Computed values

1. Ca₂CrTaO₆ (C2/m): HSE (remark: not the ground state) calculated maximum bandgap in the neighbourhood of the Fermi energy 3.845 eV, calculated energy gap between occupied and unoccupied states 3.845 eV, highest spin moment of any atom 2.566 Bohr magnetons
2. Fe₄Pd₄Ni (I4/mmm), (001) surface, 5.4 Å slab: r2SCAN+rVV10 average DOS within approximately ±0.2 eV of the Fermi level 0.946 states/eV per atom, near-EF spin polarization -70.76 %, highest spin moment of any atom 3.268 Bohr magnetons
3. ordered PtS₀.₅SeTe₀.₅ (P2₁), 2D slab, 4-layer slab: r²SCAN (remark: doubtful) ionization potential (IP) 5.8 eV
4. Cu₂SnS₃ (dicopper tin trisulfide) (Cmc2₁), (100) surface, 17.0 Å slab: r²SCAN E_vac − E_CBM 4.6 eV
5. SrMgH4 (Cmc21), (010) surface, 6.6 Å film: MACE-MPA-0 (machine-learned potential) surface energy γ 0.5 J m⁻²
6. FeCoNiGa (I-4m2), neutral Fe antisite on the Ga site, 32-atom simulation cell: r²SCAN average DOS within approximately ±0.4 eV of the Fermi level 0.524 states/eV per atom, near-EF spin polarization -33.99 %, total spin magnetic moment of the cell 39.03 Bohr magnetons, highest spin moment of any atom 2.927 Bohr magnetons
7. VCr₂Mn (I4/mmm), Cd substitutional on Mn, 1/8 substitution: TM average DOS within approximately ±0.4 eV of the Fermi level 0.782 states/eV per atom
8. ZrS₃ (zirconium trisulfide) (P2₁/m), Li substitutional on S (site 1 of 3), 1/24 substitution: DFT-LDA (remark: doubtful: it includes the strain energy of another functional's geometry) substitution energy E_sub -0.7 eV
9. Hf2SnS4Se2 (P3m1), neutral S vacancy (site 3 of 4), 36-atom cell: HSE06+D3(BJ) calculated maximum bandgap in the neighbourhood of the Fermi energy 1.038 eV, calculated energy gap between occupied and unoccupied states 1.038 eV
10. KMg₂Cd₂As₃ (R-3m), (11-20) surface, 4.4 Å slab: r²SCAN calculated band gap 1.7 eV
11. Ti₃Ta₂NbRu₆ (P4mm), neutral Ru vacancy (next to 2 Nb and 6 Ti), 24-atom supercell, elemental reference states: HSE (remark: doubtful: it includes the strain energy of another functional's geometry) E_form 2.1 eV
12. Ni₃Sb₂As₂ (P2₁/c), (010) surface, 15.9 Å slab: BEEF-vdW E_vac − EF 4.8 eV
13. BaGaAl (P-6m2): MACE-MPA-0 (machine-learned potential) enthalpy of formation -0.4 eV per atom
14. CoSb₂O₆ (cobalt antimonate) (P-31m): HLE16 (remark: not the ground state) calculated band gap 0.9 eV; vs experiment: CoSb2O6 (P42/mnm): optical gap = 1.82 eV (powder, UV-visible spectroscopy)
15. B₄PAs₂Sb (Cm), Te substitutional on As (site 1 of 2), 1/12 substitution: r2SCAN+SOC (remark: doubtful: it includes the strain energy of another functional's geometry) substitution energy E_sub 2.6 eV
16. Ti4CuZn (P4/mmm), (110) surface, 10.3 Å film: DFT-LDA average DOS within approximately ±0.2 eV of the Fermi level 1.359 states/eV per atom